DFT results

* Cd3F2Br4 (I4/mmm): DFT (PBEsol) (remark: without LO-TO splitting) highest-frequency Γ mode without LO–TO splitting 474 cm⁻¹
* HfZrO4 (P21/m), +1% uniaxial strain along [100]: DFT (PBEsol) (remark: doubtful) harmonic mean of the directional hole effective masses 1.201 m_e
* BiSb5Se9, sheet: WC valence band maximum below the vacuum level 5.48 eV
* GeSi2N4 (Pm): PBE+D3(BJ) calculated minimum vertical band gap 3.518 eV
* ordered Sn$_{0.4375}$Ge$_{0.125}$Si$_{0.4375}$ (P3m1): r2SCAN meta-GGA enthalpy of formation 0.18 eV per atom
* wurtzite magnesium telluride, +0.5% equibiaxial strain in (0001): r2SCAN meta-GGA electron effective mass m* 0.20 m_e
* cubic BTO, input space group Pmmm, No. 47: AM05 (remark: doubtful: it includes the strain energy of another functional's geometry) enthalpy of formation -3.09 eV per atom; vs experiment: BaTiO3 (P4mm): formation enthalpy -1659.8 kJ/mol (298 K)
* Mg2LiPd (Fm-3m), on the lattice of Mg2PtPd: DFT (PBE) calculated band-gap energy 0.00 eV
* wurtzite indium phosphide, ε = +4.5% along [0001], all other strain components zero: PET-OMat-S (machine-learned potential) lowest q = 0 optical phonon frequency ν$_{opt}$ (minus sign if imaginary) 56.34 cm⁻¹
* ScSbTe$_3$, nanosheet: r2SCAN meta-GGA CBM depth below vacuum 4.83 eV
* Ni$_2$CoFe$_3$ (C2/m), +1% equibiaxial strain in (001): SevenNet-0 (machine-learned potential) E$_{strain}$ 1.223 meV atom⁻¹, half-trace of the in-plane stress tensor (compression negative) 1.706 GPa
* RbVCl3 (P63/mmc), +1.5% biaxial strain in the (0001) plane: DFT (PBE) largest local spin magnetic moment μ$_{spin}$ 2.607 Bohr magnetons, E$_{strain}$ 0.865 meV atom⁻¹, half-trace of the in-plane stress tensor (compression negative) 0.455 GPa; vs experiment: unstrained RbVCl3 (P63/mmc): ordered moment 2.31 μB (for V, neutron diffraction)
* gamma-germanium telluride: CHGNet 0.3.0 (machine-learned potential) energy relative to the rock-salt phase 25.31 meV atom⁻¹
* Al4Se3S (P3m1): PBEsol+D3 electron effective mass m* 0.57 m_e
* HfSi$_5$C$_6$ (P3m1): GFN1-xTB (tight binding) (remark: without LO-TO splitting) highest-frequency Γ mode without LO–TO splitting 857 cm⁻¹
* PtSn4 (Ccce), +1% biaxial strain in the (001) plane: DFT (PBEsol) first-shell Sn bond distance (max.) 3.048 Å, perpendicular strain ε$_⊥$ along the (001) normal -0.758 %
* Sr3HfTi2O9 (Cmmm): MACE-MPA-0 (machine-learned potential) lowest q = 0 optical phonon frequency ν$_{opt}$ (minus sign if imaginary) -203.1 cm⁻¹
* Ga$_4$Sb$_3$N (P$\bar{4}$3m): r2SCAN meta-GGA (remark: without LO-TO splitting) highest-frequency Γ mode without LO–TO splitting 412 cm⁻¹
* titanium ditelluride, nanosheet: r2SCAN meta-GGA vacuum work function 4.94 eV
* boron nitride (P$\bar{6}$m2), starting from the WC-type structure: HSE06 hybrid DFT calculated band-gap energy 0.00 eV; vs experiment: BN (hexagonal, P63/mmc): band gap 6.4 eV (approximate)
* WTaSe$_2$Te$_2$ (P$\bar{6}$m2), -3% [1$\bar{1}$00] uniaxial strain: LDA (VWN) calculated band-gap energy 0.00 eV
* tetragonal iron(II) telluride (P4/nmm): rVV10 (remark: doubtful: the cells may be in different spin or electronic states, so their differences needn't come from the stated change) Voigt–Reuss–Hill shear modulus 22.32 GPa, Young's modulus E in the Hill approximation 57.04 GPa, C11 96.16 GPa, C12 53.93 GPa, C13 26.03 GPa, C33 39.06 GPa
* Sn$_4$Cu$_3$Au (P2/m): DFT (PBEsol) DOS near E$_F$ (about ±0.2 eV) 0.321 states/eV per atom
* WNb$_2$TaO$_8$ (Cmm2): PET-OMAD-S (machine-learned potential) Voigt–Reuss–Hill shear modulus 101.4 GPa, Young's modulus E in the Hill approximation 267.9 GPa, Poisson's ratio (Voigt–Reuss–Hill average) 0.322, longitudinal wave speed c$_L$ in a polycrystal 6.888 km/s, polycrystalline transverse sound velocity 3.533 km/s, Debye temperature from elastic constants 521.0 K
* ordered ZrS$_{1.5}$Se$_{0.5}$ (P3m1): LDA (VWN) (remark: doubtful) DOS near E$_F$ (about ±0.2 eV) 0.235 states/eV per atom
* ordered CdS$_{0.75}$Se$_{0.25}$ (P3m1): DFT (PBEsol) volumetric mass density 5.059 g/cc, mean nearest-neighbor separation 2.538 Å, unit-cell parameter a 4.170 Å, unit-cell parameter c 13.62 Å, ⟨d⟩ from the Cd site to its 4 NNs 2.554 Å
* TaSi2C3 (P3m1), -1.6% biaxial strain in the (0001) plane: DFT (PBEsol) atomic volume 11.3 A^3/atom
* ordered Ga$_{0.6}$Al$_{0.4}$P (I$\bar{4}$m2): DFT (PBE) volumetric mass density 3.326 g/cc, mean nearest-neighbor separation 2.383 Å, unit-cell parameter a 3.897 Å, unit-cell parameter c 27.49 Å, ⟨d⟩ from the P site to its 4 NNs 2.384 Å
* P$_2$Pb$_2$O$_7$ (Fd$\bar{3}$m): SevenNet-0 (machine-learned potential) (remark: without LO-TO splitting) highest-frequency Γ mode without LO–TO splitting 605 cm⁻¹
* InScSi$_2$O$_7$ (C2), (001) in-plane biaxial strain of +2%, no out-of-plane cell relaxation: SevenNet-l3i5 (machine-learned potential) E$_{strain}$ 9.816 meV atom⁻¹, half-trace of the in-plane stress tensor (compression negative) 6.208 GPa
* Ni$_2$CoSi$_6$ (Immm), -0.75% equibiaxial strain in (001): SevenNet-0 (machine-learned potential) atomic volume 13.1 A^3/atom
* GeSc$_2$TiO$_6$ (R3), +2% equibiaxial strain in (0001): DFT (PBEsol) (remark: doubtful) harmonic mean of the directional hole effective masses 5.885 m_e